DFT results

DFT-PBEsol predicts that Sc₂S₃ (discandium trisulfide) in No. 70 (+1.2% biaxial strain parallel to (001)) has a theoretical minimum direct band gap of 0.859 eV. In experiments on unstrained Sc2S3 (Fddd), the band gap is 2.53 eV (powder, diffuse reflection spectroscopy). hybrid DFT (HSE06) gives Sc₃Ga₂Al₂N₇ in No. 160 (+2.4% [112̄0] uniaxial strain) a theoretical minimum direct band gap of 2.491 eV, a harmonic mean of the directional hole effective masses of 0.546 m_e, a ΔE vs. the undeformed cell of 6.594 meV atom⁻¹ and a uniaxial stress (tension positive) of 8.719 GPa.